First-principles data

SnInAuPd3 (space group P3m1) by r2SCAN → density of states within about 0.4 eV of the Fermi level 0.362 states/eV per atom
WMo2ZrTe8 (space group Pm) by r²SCAN+SOC → density of states within about 0.4 eV of the Fermi level 0.460 states/eV per atom
LiI (space group P63mc), (10-10) surface, 4.0 Å film by TPSS (remark: doubtful: it includes the strain energy of another functional's geometry) → surface energy 0.08 J/m²
ScAlO3 (space group R3c) by rigid-ion Morse (force field) → bulk modulus 211 GPa [measured: ScAlO3 (Pnma): bulk modulus 218 GPa (isothermal equation of state from diffraction to 5.2 GPa)]